PET-OMAD-S (machine-learned potential) run on HfMoN in I-4m2 finished: elastic tensor component C44 = 94.08 GPa, Voigt-Reuss-Hill Poisson ratio ν_VRH = 0.304, speed of sound (longitudinal, polycrystalline) = 5.347 km/s, isotropic aggregate VS = 2.837 km/s, θD from the mean sound velocity = 399.8 K
Vashishta (force field) run on wurtzite InP, +3.6% uniaxial strain along [0001] finished: mean atomic volume = 26.2 Å^3/atom [measured: unstrained InP (F-43m): volume = 25.27 Å³/atom (diffraction)]
rev-vdW-DF2 run on HfGeO4 in I41/a, -1.5% biaxial strain in the (001) plane (remark: doubtful) finished: hole eff. mass (directional harmonic avg.) = 1.407 m_e
PBE run on MoSeTe, nanosheet (remark: doubtful) finished: electron affinity = 3.51 eV
PBE+D3(BJ) run on InGaS2 in P-6m2 finished: frequency of the lowest Γ-point optical mode (negative values denote imaginary frequencies) = 18.17 cm⁻¹
TPSS run on hP12-WB₂ in #194 finished: N(E) within ~0.4 eV of EF = 0.276 states/eV per atom
PET-OMat-S (machine-learned potential) run on cubic Ca₂NiMoO₆ in #225 finished: bulk modulus B = 142 GPa
PBEsol run on monoclinic In₃AlO₆ in #8 (remark: doubtful: it includes the strain energy of another functional's geometry) finished: formation energy = -1.87 eV per atom
PBEsol run on cubic VO₂ in #227 finished: N(E) within ~0.4 eV of EF = 0.808 states/eV per atom, spin polarization near the Fermi level = 12.21 %, maximum local spin moment = 0.108 μB
PBEsol run on trigonal CoRuNiSi₆ in #156 finished: formation energy = -0.47 eV per atom
HSE06@PBE run on orthorhombic Pb₂BiTaO₆ in #25, at 6 GPa finished: calculated Eg (direct) = 1.911 eV
PET-MAD-S 1.6 (machine-learned potential) run on orthorhombic HfZr₂NbSi₄ in #47 finished: frequency of the lowest Γ-point optical mode (negative values denote imaginary frequencies) = -103.6 cm⁻¹
vdW-DF2 run on NbPCl in P3m1 finished: mean atomic volume = 24.0 Å^3/atom
PBE run on ScSbSe₂Te, nanosheet finished: lattice parameter a = 4.059 angstrom, mean nearest-neighbour distance = 2.819 angstrom, thickness excluding van der Waals radii = 6.675 angstrom, shortest center-to-vertex distance in the Sb coordination polyhedron = 2.946 angstrom, largest Sb–ligand distance in the first coordination shell = 3.041 angstrom
PBE run on monoclinic In₄GaPSb₄ in #8 finished: mean atomic volume = 32.9 Å^3/atom
PBE run on InBNAs in R3m, on the lattice of InBNP finished: frequency of the lowest Γ-point optical mode (negative values denote imaginary frequencies) = 102.0 cm⁻¹
PBEsol run on InSbSe₂Te, nanosheet, on the lattice of BiSbSe2Te (remark: doubtful) finished: electron affinity = 5.03 eV
PBE+SOC run on ScTaGa2As2 in F222 finished: N(E) within ~0.2 eV of EF = 0.393 states/eV per atom
PBEsol run on monoclinic LuYSi₂O₇ in #15 finished: formation energy = -3.32 eV per atom
PBEsol run on monoclinic ZrMoO₅ in #6, +2% biaxial strain in the (010) plane finished: largest O–ligand distance in the first coordination shell = 2.226 angstrom, strain perpendicular to the (010) plane = -0.413 %
PBEsol run on orthorhombic MoAg in #67 finished: formation energy = 0.25 eV per atom
PBEsol run on rock-salt TlBr in #225 finished: total (electronic + ionic) dielectric constant = 18.5 [measured: TlBr (Pm-3m): static permittivity = 30.3 (298 K, 10^3 to 10^7 Hz)]
PET-OMAD-S (machine-learned potential) run on orthorhombic Pb₈STe₇ in #47 finished: bulk modulus B = 48 GPa
PW91 run on orthorhombic AlBNAs in #25 finished: N(E) within ~0.2 eV of EF = 0.204 states/eV per atom, Fermi velocity averaged over the Fermi surface = 8.212 10⁵ m/s